Simulation summary

formula	symmetry	case	method	remark	result	observed
Ti2VS4Se2	P3m1, #156	-3% biaxial (0001) strain at constant perpendicular cell length	DFT-LDA	-	density of states within about 0.2 eV of the Fermi level 0.519 states/eV per atom; largest spin moment on one atom 0.000 μB	-
Sr4CoWO8	Cmmm, #65	-	PBE+U	-	lattice constant a 5.658 Å; lattice constant b 12.75 Å; lattice constant c 5.655 Å	-
orthorhombic MgSiN2	-	ε_biax = +1.6% in the (001) plane	HSE06@PBE	-	calculated smallest direct gap 5.506 eV	MgSiN2 (Pna21): smallest direct gap 6.35 eV (film, optical transmittance)
SiSn	Pmm2, #25	-	r²SCAN	doubtful	density of states within about 0.2 eV of the Fermi level 0.041 states/eV per atom	-
AgCuS	Cmcm	at 5 GPa	PET-OMat-S (machine-learned potential)	-	volume 17.0 Å³/atom	AgCuS (Cmcm) at ambient pressure: volume 18.00 Å³/atom (diffraction)
GaB2N2P	Cm, #8	pressure: 5 GPa	rev-vdW-DF2	doubtful	hole mass (harmonic mean over directions) 0.487 m_e	-
SnSi5C6	Cm	-	GFN1-xTB (tight binding)	-	hole mass (harmonic mean over directions) 0.889 m_e; shear modulus (Hill average) 124.2 GPa; Young's modulus (Hill average) 307.8 GPa	-
Sc3InAl2N6	P4mm, #99	-	PBE0	-	calculated band gap 2.22 eV	-
Al3As2Sb	P3m1, #156	-	GW (G₀W₀@PBE)	-	calculated smallest direct gap 1.398 eV	-
ZnO	P4/mmm, #123	-	rVV10	-	calculated band gap 0.00 eV	ZnO (wurtzite, P63mc): band gap 3.2 eV
BiSbTe3	C2, #5	-	DFT-LDA	-	lattice constant a 11.02 Å; lattice constant b 7.805 Å; lattice constant c 7.688 Å; density 7.551 g/cm³; mean distance to the nearest neighbour 2.934 Å; β of the conventional cell 108.3 °	-
TaRhIr2	P4/mmm	on the lattice of TaRhCo2	r²SCAN	-	density of states within about 0.2 eV of the Fermi level 0.283 states/eV per atom; mean Fermi velocity 7.932 10⁵ m/s	-